Computed values

According to r²SCAN+rVV10, GaCd2AgSe4 (Cm, No. 8) has a κ_ph,a (300 K, r2SCAN BTE) of 0.67 W m-1 K-1, a b-axis lattice thermal conductivity at 300 K from the Boltzmann transport equation with r2SCAN of 1.03 W m-1 K-1, a c-axis lattice thermal conductivity at 300 K from the Boltzmann transport equation with r2SCAN of 0.74 W m-1 K-1, a mean free path above which phonons carry half of the heat at 300 K (Boltzmann transport, r²SCAN) of 5.7 nm, a mean κ_lat at 300 K with no phonon–isotope scattering (r2SCAN phonon BTE) of 0.83 W m-1 K-1 and a 4-phonon to total scattering rate ratio for heat-carrying modes (phonon BTE, r2SCAN, 300 K) of 34.0 %. As measured, In5AgS8 (alloy, Fd-3m) has a thermal conductivity of 2.6 W/(m K) (300 K, absolute steady-state method). At the r2SCAN meta-GGA level, cubic In5AgS8 shows a κ_ph,a (300 K, r2SCAN BTE) of 2.29 W m-1 K-1, a b-axis lattice thermal conductivity at 300 K from the Boltzmann transport equation with r2SCAN of 2.29 W m-1 K-1, a c-axis lattice thermal conductivity at 300 K from the Boltzmann transport equation with r2SCAN of 2.29 W m-1 K-1, a mean free path above which phonons carry half of the heat at 300 K (Boltzmann transport, r²SCAN) of 57.0 nm, a mean κ_lat at 300 K with no phonon–isotope scattering (r2SCAN phonon BTE) of 2.29 W m-1 K-1 and a 4-phonon to total scattering rate ratio for heat-carrying modes (phonon BTE, r2SCAN, 300 K) of 9.4 %. At the r2SCAN meta-GGA level, Ga8BiAs7 (F-43m) shows a κ_ph,a (300 K, r2SCAN BTE) of 18.49 W m-1 K-1, a b-axis lattice thermal conductivity at 300 K from the Boltzmann transport equation with r2SCAN of 18.49 W m-1 K-1, a c-axis lattice thermal conductivity at 300 K from the Boltzmann transport equation with r2SCAN of 18.49 W m-1 K-1, a mean free path above which phonons carry half of the heat at 300 K (Boltzmann transport, r²SCAN) of 113.7 nm, a mean κ_lat at 300 K with no phonon–isotope scattering (r2SCAN phonon BTE) of 18.73 W m-1 K-1 and a 4-phonon to total scattering rate ratio for heat-carrying modes (phonon BTE, r2SCAN, 300 K) of 9.0 %. According to r²SCAN+rVV10, ordered Mg0.8Zn0.2Se (R3m, No. 160) has a κ_ph,a (300 K, r2SCAN BTE) of 15.03 W m-1 K-1, a b-axis lattice thermal conductivity at 300 K from the Boltzmann transport equation with r2SCAN of 15.03 W m-1 K-1, a c-axis lattice thermal conductivity at 300 K from the Boltzmann transport equation with r2SCAN of 10.80 W m-1 K-1, a mean free path above which phonons carry half of the heat at 300 K (Boltzmann transport, r²SCAN) of 69.7 nm, a mean κ_lat at 300 K with no phonon–isotope scattering (r2SCAN phonon BTE) of 14.57 W m-1 K-1 and a 4-phonon to total scattering rate ratio for heat-carrying modes (phonon BTE, r2SCAN, 300 K) of 16.3 %. According to r2SCAN meta-GGA, TiSiO4 (Cmmm, No. 65) has a κ_ph,a (300 K, r2SCAN BTE) of 19.89 W m-1 K-1, a b-axis lattice thermal conductivity at 300 K from the Boltzmann transport equation with r2SCAN of 21.55 W m-1 K-1, a c-axis lattice thermal conductivity at 300 K from the Boltzmann transport equation with r2SCAN of 34.88 W m-1 K-1, a mean free path above which phonons carry half of the heat at 300 K (Boltzmann transport, r²SCAN) of 31.4 nm, a mean κ_lat at 300 K with no phonon–isotope scattering (r2SCAN phonon BTE) of 25.66 W m-1 K-1 and a 4-phonon to total scattering rate ratio for heat-carrying modes (phonon BTE, r2SCAN, 300 K) of 6.0 %. At the r2SCAN meta-GGA level, AlGa2InO6 (C2/c, No. 15) shows a κ_ph,a (300 K, r2SCAN BTE) of 10.37 W m-1 K-1, a b-axis lattice thermal conductivity at 300 K from the Boltzmann transport equation with r2SCAN of 12.37 W m-1 K-1, a c-axis lattice thermal conductivity at 300 K from the Boltzmann transport equation with r2SCAN of 16.63 W m-1 K-1, a mean free path above which phonons carry half of the heat at 300 K (Boltzmann transport, r²SCAN) of 118.2 nm, a mean κ_lat at 300 K with no phonon–isotope scattering (r2SCAN phonon BTE) of 13.25 W m-1 K-1 and a 4-phonon to total scattering rate ratio for heat-carrying modes (phonon BTE, r2SCAN, 300 K) of 3.7 %. At the r2SCAN meta-GGA level, GaCdAsS (R3m, No. 160) shows a κ_ph,a (300 K, r2SCAN BTE) of 14.62 W m-1 K-1, a b-axis lattice thermal conductivity at 300 K from the Boltzmann transport equation with r2SCAN of 14.62 W m-1 K-1, a c-axis lattice thermal conductivity at 300 K from the Boltzmann transport equation with r2SCAN of 12.13 W m-1 K-1, a mean free path above which phonons carry half of the heat at 300 K (Boltzmann transport, r²SCAN) of 106.8 nm, a mean κ_lat at 300 K with no phonon–isotope scattering (r2SCAN phonon BTE) of 14.25 W m-1 K-1 and a 4-phonon to total scattering rate ratio for heat-carrying modes (phonon BTE, r2SCAN, 300 K) of 16.0 %. According to r2SCAN meta-GGA, ordered Hg0.2Cd0.8S (R3m, No. 160) has a κ_ph,a (300 K, r2SCAN BTE) of 3.17 W m-1 K-1, a b-axis lattice thermal conductivity at 300 K from the Boltzmann transport equation with r2SCAN of 3.17 W m-1 K-1, a c-axis lattice thermal conductivity at 300 K from the Boltzmann transport equation with r2SCAN of 1.42 W m-1 K-1, a mean free path above which phonons carry half of the heat at 300 K (Boltzmann transport, r²SCAN) of 19.0 nm, a mean κ_lat at 300 K with no phonon–isotope scattering (r2SCAN phonon BTE) of 2.64 W m-1 K-1 and a 4-phonon to total scattering rate ratio for heat-carrying modes (phonon BTE, r2SCAN, 300 K) of 33.3 %. According to r2SCAN meta-GGA, ZnLi2GeO4 (Pc, No. 7) has a κ_ph,a (300 K, r2SCAN BTE) of 15.22 W m-1 K-1, a b-axis lattice thermal conductivity at 300 K from the Boltzmann transport equation with r2SCAN of 13.05 W m-1 K-1, a c-axis lattice thermal conductivity at 300 K from the Boltzmann transport equation with r2SCAN of 13.18 W m-1 K-1, a mean free path above which phonons carry half of the heat at 300 K (Boltzmann transport, r²SCAN) of 110.7 nm, a mean κ_lat at 300 K with no phonon–isotope scattering (r2SCAN phonon BTE) of 14.03 W m-1 K-1 and a 4-phonon to total scattering rate ratio for heat-carrying modes (phonon BTE, r2SCAN, 300 K) of 4.2 %. At the r²SCAN+rVV10 level, AlY3S6 (Cmc21, No. 36) shows a κ_ph,a (300 K, r2SCAN BTE) of 4.09 W m-1 K-1, a b-axis lattice thermal conductivity at 300 K from the Boltzmann transport equation with r2SCAN of 2.97 W m-1 K-1, a c-axis lattice thermal conductivity at 300 K from the Boltzmann transport equation with r2SCAN of 4.35 W m-1 K-1, a mean free path above which phonons carry half of the heat at 300 K (Boltzmann transport, r²SCAN) of 55.5 nm, a mean κ_lat at 300 K with no phonon–isotope scattering (r2SCAN phonon BTE) of 3.81 W m-1 K-1 and a 4-phonon to total scattering rate ratio for heat-carrying modes (phonon BTE, r2SCAN, 300 K) of 4.1 %. At the r²SCAN+D4 level, Ge2SiSb3 (C2/m, No. 12) shows a κ_ph,a (300 K, r2SCAN BTE) of 3.72 W m-1 K-1, a b-axis lattice thermal conductivity at 300 K from the Boltzmann transport equation with r2SCAN of 17.37 W m-1 K-1, a c-axis lattice thermal conductivity at 300 K from the Boltzmann transport equation with r2SCAN of 4.96 W m-1 K-1, a 4-phonon to total scattering rate ratio for heat-carrying modes (phonon BTE, r2SCAN, 300 K) of 7.0 %, a mean free path above which phonons carry half of the heat at 300 K (Boltzmann transport, r²SCAN) of 90.6 nm and a mean κ_lat at 300 K with no phonon–isotope scattering (r2SCAN phonon BTE) of 9.34 W m-1 K-1. According to r2SCAN meta-GGA, Cu2SiSeS2 (Imm2) has a κ_ph,a (300 K, r2SCAN BTE) of 6.17 W m-1 K-1, a b-axis lattice thermal conductivity at 300 K from the Boltzmann transport equation with r2SCAN of 4.52 W m-1 K-1, a c-axis lattice thermal conductivity at 300 K from the Boltzmann transport equation with r2SCAN of 4.13 W m-1 K-1, a mean free path above which phonons carry half of the heat at 300 K (Boltzmann transport, r²SCAN) of 143.4 nm, a mean κ_lat at 300 K with no phonon–isotope scattering (r2SCAN phonon BTE) of 4.99 W m-1 K-1 and a Γ_4ph/Γ_total of heat-carrying phonons (r2SCAN, 300 K) of 14.1 %. At the r2SCAN meta-GGA level, LiZnBO3 (Cc) shows a κ_ph,a (300 K, r2SCAN BTE) of 6.09 W m-1 K-1, a b-axis lattice thermal conductivity at 300 K from the Boltzmann transport equation with r2SCAN of 4.81 W m-1 K-1, a c-axis lattice thermal conductivity at 300 K from the Boltzmann transport equation with r2SCAN of 4.36 W m-1 K-1, a mean free path above which phonons carry half of the heat at 300 K (Boltzmann transport, r²SCAN) of 45.4 nm, a mean κ_lat at 300 K with no phonon–isotope scattering (r2SCAN phonon BTE) of 4.96 W m-1 K-1 and a 4-phonon to total scattering rate ratio for heat-carrying modes (phonon BTE, r2SCAN, 300 K) of 10.0 %. According to r²SCAN+rVV10, MgCd2Te3 (Cc) has a κ_ph,a (300 K, r2SCAN BTE) of 3.59 W m-1 K-1, a b-axis lattice thermal conductivity at 300 K from the Boltzmann transport equation with r2SCAN of 3.25 W m-1 K-1, a c-axis lattice thermal conductivity at 300 K from the Boltzmann transport equation with r2SCAN of 3.55 W m-1 K-1, a mean free path above which phonons carry half of the heat at 300 K (Boltzmann transport, r²SCAN) of 170.4 nm, a mean κ_lat at 300 K with no phonon–isotope scattering (r2SCAN phonon BTE) of 3.46 W m-1 K-1 and a 4-phonon to total scattering rate ratio for heat-carrying modes (phonon BTE, r2SCAN, 300 K) of 26.2 %. According to r2SCAN meta-GGA, SnZrO4 (Cmmm, No. 65) has a κ_ph,a (300 K, r2SCAN BTE) of 24.23 W m-1 K-1, a b-axis lattice thermal conductivity at 300 K from the Boltzmann transport equation with r2SCAN of 25.89 W m-1 K-1, a c-axis lattice thermal conductivity at 300 K from the Boltzmann transport equation with r2SCAN of 39.19 W m-1 K-1, a mean free path above which phonons carry half of the heat at 300 K (Boltzmann transport, r²SCAN) of 63.1 nm, a mean κ_lat at 300 K with no phonon–isotope scattering (r2SCAN phonon BTE) of 30.62 W m-1 K-1 and a 4-phonon to total scattering rate ratio for heat-carrying modes (phonon BTE, r2SCAN, 300 K) of 4.0 %. According to r2SCAN meta-GGA, VCu3Te3Se (R3m, No. 160) has a κ_ph,a (300 K, r2SCAN BTE) of 6.00 W m-1 K-1, a b-axis lattice thermal conductivity at 300 K from the Boltzmann transport equation with r2SCAN of 6.00 W m-1 K-1, a c-axis lattice thermal conductivity at 300 K from the Boltzmann transport equation with r2SCAN of 6.14 W m-1 K-1, a mean free path above which phonons carry half of the heat at 300 K (Boltzmann transport, r²SCAN) of 94.0 nm, a mean κ_lat at 300 K with no phonon–isotope scattering (r2SCAN phonon BTE) of 6.18 W m-1 K-1 and a 4-phonon to total scattering rate ratio for heat-carrying modes (phonon BTE, r2SCAN, 300 K) of 10.6 %.